Calculations on rhombohedral RbGeI3 (R3m) with r²SCAN+rVV10 yield a largest coupling of a longitudinal thickness vibration of 29.3 %, a largest longitudinal piezoelectric strain coefficient of 84.6 pC/N, a largest longitudinal piezoelectric stress coefficient of 1.22 C/m², a largest longitudinal piezoelectric voltage coefficient of 266.3 mV m/N, a hydrostatic piezoelectric coefficient of 66.5 pC/N and a largest piezoelectric shear coefficient of 79.3 pC/N. Calculations on MgZnNI (Pmma) (temperature: 300) with Boltzmann equation in PET-MAD, on a structure that the potential relaxed and DFT didn't yield a share of the lattice thermal conductivity that is tunnelling between modes at 300 K by the Boltzmann equation in a learned potential of 3 %, a share of the heat-carrying phonons' scattering that is by four-phonon collisions at 300 K by the Boltzmann equation in a learned potential of 15 % and a free path beyond which half of the heat is carried at 300 K by the Boltzmann equation in a learned potential of 21.3 nm. Calculations on Sr₃SiO (C222₁) with hybrid DFT (HSE06) yield a theoretical band gap of 0.97 eV. Experimentally, Sr3SiO (Pnma) has a band gap of 0.84 eV (powder, diffuse reflectance). Calculations on In₂(BH₄)Br (R3m) with DFT (r2SCAN) yield a net moment of 0.00 μB per atom. With DFT (LDA), we obtain for La (R-3m) a volume of 32.1 Å³ per atom. When La (Fm-3m) is measured, the volume is 37.13 Å³/atom (diffraction). Calculations on Mg₃Sb (I4/mmm) with DFT (r2SCAN) yield a net moment of 0.00 μB per atom. With DFT (PBE), we obtain for PtGaSi (Pnma) a density of 9.48 g/cm³, an energy above competing phases of -21 meV/atom, a cohesive energy of 4.77 eV/atom and a states at Fermi level of 0.35 per eV per atom. Calculations on InSnF3 (Cm) with rev-vdW-DF2 yield an energy of formation of -2.10 eV per atom.